First-principles data

WC gives tetragonal RuCo2Nb (P4/mmm) a calculated bandgap of 0.00 eV. When ZnMgO2 (alloy, P63mc) is measured, the band gap is 4.5 eV (film). HSE06@PBE gives trigonal ZnMgO2 (P3m1) (+1.5% biaxial strain parallel to (0001), zero out-of-plane strain) a calculated minimum direct band gap of 3.608 eV. HSEsol gives rhombohedral CuNa3I4 (R-3m) (under 1.5 GPa) a calculated minimum direct band gap of 3.413 eV. GGA-PBEsol predicts that orthorhombic MgEu2O3 (Immm) has an electronic density of states near the Fermi level (within about 0.2 eV) of 0.558 states/eV per atom, an electron spin polarization in an energy window around EF of 92.11 % and a maximum site-projected spin moment of 6.590 Bohr magnetons. GGA-PBE gives orthorhombic AlB2N3 (Imm2) (+0.75% shear, axes [010] and [001]) a minimum optical phonon frequency ω_min at the Γ point (imaginary modes negative) of 352.9 cm^-1, an average ε∞ of 4.780 and a static refractive index n(0) averaged over directions of 2.186. MACE-MPA-0 (machine-learned potential) gives rhombohedral NbTaLi2O6 (R-3) (uniaxial strain ε = +1% along [11-20]) an energy difference ΔE with respect to the unstrained lattice of 0.748 meV per atom and a uniaxial stress (+ tensile, − compressive) of 2.184 GPa. HSEsol gives tetragonal Cd2SSe (P4/mmm) (uniaxial strain ε = -0.8% along [001]) a calculated minimum direct band gap of 1.406 eV. Measurements on Ag3AsS3 (R3c) find a volume of 20.83 Å³/atom (35 K, diffraction). DFT-LDA gives proustite (silver orthothioarsenite) a V/N of 19.3 Å³/atom. When YTaO4 (phase not stated) is measured, the optical gap is 5.1 eV (undoped, absorption and luminescence spectra). GGA-PBEsol predicts that tetragonal yttrium orthotantalate (P-4m2) (under 3 GPa) has a calculated bandgap of 2.30 eV. GGA-PBE predicts that D03 Fe3Ga (Fm-3m) has an electronic density of states near the Fermi level (within about 0.2 eV) of 0.942 states/eV per atom, a ⟨vF⟩ of 2.521 10⁵ m/s, an electron spin polarization in an energy window around EF of -45.26 %, an elastic stiffness coefficient c11 of 154.2 GPa, an elastic stiffness coefficient c12 of 156.2 GPa and an elastic stiffness coefficient c44 of 127.9 GPa. When unstrained MgTa2O6 (P42/mnm) is measured, the volume is 11.38 Å³/atom (diffraction). SevenNet-0 (machine-learned potential) gives tetragonal magnesium ditantalate (P42/mnm) (uniaxial strain ε = +0.8% along [001]) a V/N of 11.8 Å³/atom. PET-MAD-S 1.6 (machine-learned potential) gives Y4Ga3AlN8 (P-4) an elastic stiffness coefficient c44 of 81.44 GPa, a Voigt-Reuss-Hill Poisson ratio ν_VRH of 0.325, a longitudinal wave velocity of the polycrystalline aggregate of 6.462 km s⁻¹, a transverse acoustic velocity vT in polycrystalline form of 3.292 km s⁻¹ and an elastic Debye temperature θD of 455.8 K. WC predicts that monoclinic TiNbSi4 (C2/m) (+1.5% isotropic strain within the (001) plane) has an electronic density of states near the Fermi level (within about 0.4 eV) of 0.426 states/eV per atom. r²SCAN predicts that tetragonal Y2Sc3N5 (I4/mmm) (remark: doubtful) has an electron band mass of 0.22 m₀. When MnCo2Ge (Fm-3m) is measured, the saturation moment per atom is 1.278 μB (saturation magnetisation). AM05 predicts that MnCo2Ge (Fm-3m) has a magnetic moment of 1.25 μB per atom. HSEsol gives monoclinic Pb8Se7Te (C2/m) (-1% isotropic strain within the (100) plane) a calculated minimum direct band gap of 0.569 eV. PW91 gives monoclinic Sn2Cu2AuAg3 (Pm) (-1.5% isotropic strain within the (010) plane) a V/N of 17.7 Å³/atom. GGA-PBE predicts that tetragonal sodium rhenate(VII) (I41/a) (remark: doubtful) has an average distance from each atom to its closest neighbor of 1.877 Å. PET-OMat-S (machine-learned potential) gives a sheet of WMoS4 (remark: without LO-TO splitting) a top zone-centre optical mode of 448 cm^-1. r²SCAN predicts that K2TaNbO6 (Fm-3m) (remark: doubtful: it includes the strain energy of another functional's geometry) has an E_form of -2.88 eV per atom. PET-OMAD-S (machine-learned potential) gives trigonal Mo2S2SeTe (P3m1) (remark: doubtful: it includes the strain energy of another functional's geometry) an E_form of -0.70 eV per atom. GGA-PBE gives HfZr3O8 (Pmm2) (+1.5% biaxial strain in the (010) plane) a V/N of 11.7 Å³/atom. GW (G₀W₀@PBE) gives orthorhombic hafnium zirconate (Cmmm) a calculated minimum direct band gap of 5.321 eV. GFN1-xTB (tight binding) gives SiGe (P3m1) a VRH shear modulus G of 37.69 GPa, an isotropic Young's modulus in the Voigt–Reuss–Hill (VRH) scheme of 97.24 GPa, an elastic stiffness coefficient c11 of 134.7 GPa, an elastic stiffness coefficient c12 of 54.43 GPa and an elastic stiffness coefficient c13 of 41.29 GPa. Experimentally, BaTiO3 (P4mm) has a volume of 12.86 Å³/atom (diffraction). PET-OMat-S+D3(BJ) (machine-learned potential) predicts that tetragonal barium metatitanate (P4mm) has a V/N of 13.1 Å³/atom. PBE+rVV10L gives tetragonal NiPtCo6 (P4/mmm) an E_form of -0.02 eV per atom. r²SCAN predicts that monoclinic VInTe4 (P2/m) (+2.25% isotropic strain within the (001) plane) has a magnetic moment of 0.21 μB per atom. DFT-LDA predicts that monoclinic NbTiN2 (C2/m) has a V/N of 9.7 Å³/atom. r²SCAN gives trigonal MoTiSeS (P3m1) (uniaxial strain ε = +1.5% along [11-20]) an electronic density of states near the Fermi level (within about 0.2 eV) of 0.675 states/eV per atom and a ⟨vF⟩ of 3.910 10⁵ m/s. revPBE gives tetragonal AlGaP2 (P-4m2) (+0.5% isotropic strain within the (001) plane) (remark: doubtful) an electron band mass of 0.20 m₀. GGA-PBE predicts that trigonal TiZrHfN3 (P3m1) has an electronic density of states near the Fermi level (within about 0.2 eV) of 0.357 states/eV per atom, an intraband plasma frequency ωp (isotropic average) of 6.774 eV, an ωp (basal plane) of 6.792 eV, a Drude plasma frequency for light polarized along c of 6.739 eV, a ρ0λ averaged over transport directions of 8.314 10⁻¹⁶ Ω m² and a basal-plane ρλ of 7.968 10⁻¹⁶ Ω m². MS2 gives monoclinic AlGa4InN6 (Cm) (+2% isotropic strain within the (010) plane) an electron band mass of 0.14 m₀.